First-principles data

1. trigonal ordered As2Se0.5S0.5 [P-3m1, #164]: rev-vdW-DF2 calculated VBM–CBM gap 0.00 eV
2. monoclinic Sc3InGa2N6 [C2/c, #15]: DFT (PBEsol) calculated VBM–CBM gap 1.55 eV
3. rhombohedral ordered W0.5Mo0.5 [R-3m, #166], under an applied pressure of 3 GPa: DFT (PBEsol) calculated VBM–CBM gap 0.00 eV
4. rutile TiO2 [P42/mnm], +3% biaxial strain in the (110) plane: DFT-LDA calculated VBM–CBM gap 1.72 eV [measured: unstrained TiO2 (rutile, P42/mnm): band gap 3.0 eV (bulk)]
5. Ca3SiS [P3m1], at 2 GPa: HSE06@PBE calculated VBM–CBM gap 1.48 eV
6. rutile-type MgF2, ε_[110] = +0.8%, uniaxial: GW (G₀W₀@PBE) calculated VBM–CBM gap 11.09 eV [measured: unstrained MgF2 (P42/mnm): band gap 12.2 eV]
7. Pb2Hg2SSe3 [Pm]: B3PW91 calculated VBM–CBM gap 1.31 eV
8. rhombohedral BiSb3Sn4O14 [R-3m, #166]: PW91 calculated VBM–CBM gap 2.06 eV
9. cubic perovskite KMgF3, ε_[110] = -1.5%, uniaxial: GW (G₀W₀@PBE) calculated VBM–CBM gap 11.42 eV
10. LiNiO6Br [P312]: GW (G₀W₀@PBE) calculated VBM–CBM gap 2.10 eV
11. MgZnO2 [P3m1], +3.6% biaxial strain in the (0001) plane, other dimensions held: HSE06@PBE calculated VBM–CBM gap 3.23 eV [measured: Mg0.5Zn0.5O (alloy): band gap 4.5 eV (film, metastable solid solution)]
12. tetragonal ordered Mg0.25Zn0.75O [I-42m, #121], (100) in-plane biaxial strain of -1.5%: HSE06@PBE calculated VBM–CBM gap 2.99 eV [measured: Mg0.25Zn0.75O (alloy, wurtzite, P63mc): band gap 3.8 eV (film, 300 K, optical absorption)]
13. As2S3, free-standing 2D crystal: PBE+D3(BJ) calculated VBM–CBM gap 2.15 eV
14. rhombohedral CuTiO2 [R3m, #160]: LAK calculated VBM–CBM gap 0.00 eV
15. trigonal VGe2Sb [P3m1, #156]: DFT-LDA calculated VBM–CBM gap 0.00 eV
16. In2GaP3 [Imm2], +1.12% shear strain between [010] and [100]: DFT (PBE) calculated VBM–CBM gap 0.94 eV
17. cubic Mg2TlCd [F-43m, #216]: MS2 calculated VBM–CBM gap 0.00 eV
18. jadeite (NaAlSi2O6) [C2/c, #15], (001)-plane biaxial strain: +1.5%, cell clamped out of plane: HSE06@PBE calculated VBM–CBM gap 7.16 eV
19. trigonal Fe2PtNi [P3m1, #156]: DFT (PBE) calculated VBM–CBM gap 0.00 eV
20. monoclinic Ta2W2Mo3 [C2/m, #12]: BLYP calculated VBM–CBM gap 0.00 eV
21. monoclinic ordered CdS0.25Se0.5Te0.25 [Pm, #6]: HSE06@PBE calculated VBM–CBM gap 1.01 eV
22. trigonal Al2GaP2As [P3m1, #156]: HSE06 hybrid DFT calculated VBM–CBM gap 1.87 eV
23. tetragonal ordered W0.5Mo0.5O3 [P4/n, #85]: DFT (PBE) calculated VBM–CBM gap 0.68 eV
24. CuAu-ordered AlGaAs2 [P-4m2]: DFT (PBE) calculated VBM–CBM gap 0.85 eV
25. tetragonal IrCuAl2 [P4/mmm, #123]: MS2 calculated VBM–CBM gap 0.00 eV
26. triclinic CuMnO2 [P-1, #2], +3% [001] uniaxial strain, lateral dimensions fixed: DFT (PBE) calculated VBM–CBM gap 0.84 eV
27. Ga2AlAs3 [P3m1], P3m1 order with 17% unlike pairs: HSE06@PBE calculated VBM–CBM gap 1.25 eV
28. orthorhombic YBiAlN3 [Imm2, #44], under an applied pressure of 4 GPa: DFT (PBEsol) calculated VBM–CBM gap 0.91 eV
29. orthorhombic Cd2Zn2PbGeO8 [Pmm2, #25], under +4.5% shear between [100] and [010]: HSE06@PBE calculated VBM–CBM gap 1.48 eV
30. Mg3Cd [Pm-3m]: PW91 calculated VBM–CBM gap 0.00 eV
31. ordered Hf0.5Zr0.5TeSe, free-standing 2D crystal, strained -0.8% along both in-plane axes: HSE06 hybrid DFT (remark: doubtful: the step to a band edge, which was taken from another method's bands, may not hold here) calculated VBM–CBM gap 0.00 eV
32. orthorhombic RbTaO3 [Amm2, #38]: HSE06 hybrid DFT calculated VBM–CBM gap 3.74 eV